When 2H-stannic sulfide [P-3m1] ((0001) plane strained biaxially by +1%, remaining dimensions unchanged) is calculated with PBEsol+D3(BJ), the hole effective mass m<sub>h</sub>* harmonically averaged over directions is 0.409 mₑ. We ran PET-OMat-S (machine-learned potential) on trigonal GaScN<sub>2</sub> [P3m1] and found that its cell volume per atom is 13.2 Å^3/atom. We ran GW (G0W0@PBEsol) on zinc-blende gallium monophosphide (at 0.5 GPa) and found that its theoretical bandgap energy is 2.04 eV. Experiment gives GaP (cubic, F-43m) at ambient pressure a band gap of 2.26 eV (300 K). We ran GGA-PBEsol on tetragonal TaHfC<sub>2</sub> [P4/mmm] (remark: without LO-TO splitting) and found that its highest optical phonon frequency at Γ is 645 cm-1. When tetragonal titanium diantimonide [I4/mcm] ((001) biaxial strain, ε = +1%) is calculated with vdW-DF2, the energy difference ΔE with respect to the unstrained lattice is 2.199 meV/atom and the direction-averaged in-plane stress σ<sub>ip</sub> (positive for tension) is 1.123 GPa. We ran RPBE on tetragonal Al<sub>4</sub>CuRu [I422] and found that its N(E) within ~0.2 eV of E<sub>F</sub> is 0.492 states/eV per atom. We ran GGA-PBEsol on hexagonal scandium monosulphide [P6<sub>3</sub>/mmc] and found that its ab-plane electron-phonon resistivity at 300 K is 30.32 μΩ-cm, its phonon resistivity ρ<sub>ph</sub> parallel to c at T = 300 K is 21.45 μΩ-cm, its λ<sub>e</sub>-ph is 0.337 and its electron mean free path (EMFP) at 300 K is 5.557 nm. In the lab, ScS (Fm-3m) shows a resistivity of 20 μΩ cm (300 K). In the lab, ScS (rocksalt, Fm-3m) shows an electron–phonon coupling constant of 0.61 (ceramic, by McMillan's formula, specific heat with McMillan formula). We ran PET-OMAD-S (machine-learned potential) on InAlN2 [R-3m] (on the lattice of ScAlN2) and found that its G<sub>VRH</sub> is 161.9 GPa, its Young's modulus (Voigt–Reuss–Hill average) is 412.1 GPa, its second-order elastic constant C<sub>11</sub> is 521.7 GPa, its second-order elastic constant C<sub>12</sub> is 223.7 GPa, its second-order elastic constant C<sub>13</sub> is 154.1 GPa and its second-order elastic constant C<sub>33</sub> is 614.3 GPa. When tetragonal Ru<sub>2</sub>LaP<sub>2</sub> [I4/mmm] is calculated with LDA (VWN), the N(E) within ~0.2 eV of E<sub>F</sub> is 0.503 states/eV per atom. When MgZnSSe [P3m1] (-0.5% biaxial strain in the (0001) plane) is calculated with PBE0@PBE, the theoretical direct band gap is 3.479 eV. We ran WC on wurtzite zinc monoselenide [P6<sub>3</sub>mc] and found that its theoretical direct band gap is 1.176 eV. When ZnSe (P63mc) is measured, the band gap is 2.8 eV (wurtzite, 300 K, direct). When cubic rhenium(VI) oxide [Pm-3m] (at 5 GPa) is calculated with revPBE, the theoretical bandgap energy is 0.00 eV. When ReO3 (Pm-3m) at ambient pressure is measured, the band gap is 0 eV (metallic, no gap).